HSE06@PBE run on ordered Sn0.5Si0.5O2 [#65], -1% uniaxial strain along [001] finished: theoretical smallest valence-to-conduction band gap at the same k-point = 3.714 eV
WC run on GeO2V2, 2D slab finished: D(E) averaged from about 0.2 eV below to about 0.2 eV above EF = 0.850 states/eV per atom, DOS spin polarization near EF = 53.51 %, maximum atom-resolved spin moment = 0.638 μ_B
DFT-PBE run on Zr3Ag [Pm-3m] (remark: without LO-TO splitting) finished: maximum zone-center phonon frequency (no LO-TO splitting) = 188 cm^-1
mBJ run on CaO4ScY [#107] finished: theoretical band gap = 4.7 eV
DFT-PBE run on YInAl2O6 [R32] finished: ΔEf = -2.7 eV atom⁻¹
r2SCAN+rVV10 run on Fe3Si [Fm-3m] finished: D(E) averaged from about 0.2 eV below to about 0.2 eV above EF = 0.677 states/eV per atom, avg. Fermi velocity vF = 4.146 10⁵ m/s, DOS spin polarization near EF = -29.19 %, maximum atom-resolved spin moment = 2.572 μ_B; vs measured: ordered moment 1.35 μB (DO3 ordered, for Fe, polarized neutron diffraction)
SevenNet-0 (machine-learned potential) run on Bi2O8SbTa [#8], +1.5% biaxial strain in the (010) plane, other dimensions held finished: strain energy per atom = 2.720 meV atom⁻¹, average in-plane stress (tensile positive) = 1.968 GPa
DFT-PBE run on WC-type NbN [P-6m2] finished: B0 = 314 GPa; vs measured: NbN (hexagonal epsilon-NbN, P63/mmc): bulk modulus 373.3 GPa (ceramic, 300 K, ultrasonic interferometry)
SevenNet-l3i5 (machine-learned potential) run on TaNbS5 [Pmn21] (remark: doubtful: it relaxed to a cell whose proportions differ from the given one's by over 8%) finished: lowest optical phonon frequency at Γ (imaginary shown as negative) = 19.00 cm^-1
DFT-HSE06 run on Sc3InGa2N6 [C2/c] (remark: doubtful: it includes the strain energy of another functional's geometry) finished: energy relative to the ordered C2 structure = -6.927 meV atom⁻¹
DFT-PBE run on CoFeSb4 [#10] finished: density of states at the Fermi level = 0.414 states/eV per atom, DOS spin polarization near EF = 8.54 %, maximum atom-resolved spin moment = 0.567 μ_B
LAK run on MnFeGe [P63/mmc], -1% biaxial strain in the (0001) plane finished: magnetization M = 1.8 μB per atom
DFT-PBEsol run on NiVSbO6 [Cc], on the lattice of NiVBiO6 finished: average nearest-neighbor distance = 1.812 Å, average distance from the Sb site to its 4 nearest neighbors = 1.915 Å
MACE-MPA-0 (machine-learned potential) run on ordered MgSn0.5Si0.5N2 [#121] finished: volume = 12 Å³/atom
DFT-r2SCAN run on zinc-blende CGe [#216] finished: volume = 12 Å³/atom
PBEsol+D3 run on InGaSe2 [R3m] finished: volume = 26 Å³/atom
vdW-DF-cx run on HTa2 [#12] finished: D(E) averaged from about 0.2 eV below to about 0.2 eV above EF = 0.527 states/eV per atom, avg. Fermi velocity vF = 5.405 10⁵ m/s
DFT-PBE run on Mn6O2PtRu [#123] (remark: doubtful: it includes the strain energy of another functional's geometry) finished: ΔEf = -0.4 eV atom⁻¹
optB88-vdW run on zinc-blende SiGe [F-43m] (remark: doubtful: it includes the strain energy of another functional's geometry) finished: E − E(C2/m) = 10.85 meV atom⁻¹
DFT-PBEsol run on Li4O5Te [#2] finished: hole effective mass mh* harmonically averaged over directions = 2.259 m_0
PET-OMAD-S (machine-learned potential) run on AgAl6Cu [#187], at 2.5 GPa finished: volume = 16 Å³/atom
DFT-PBEsol run on Co2GeMn [#225] (remark: without LO-TO splitting) finished: maximum zone-center phonon frequency (no LO-TO splitting) = 277 cm^-1
AM05 run on Al2LuO6Y [#123] finished: electron effective mass = 0.46 m_0
PET-OMat-S (machine-learned potential) run on elpasolite Cl6Cs2LiY [#225], -2.4% uniaxial strain along [001] finished: strain energy per atom = 0.750 meV atom⁻¹, longitudinal stress in uniaxial tension (+) or compression (−) = -0.344 GPa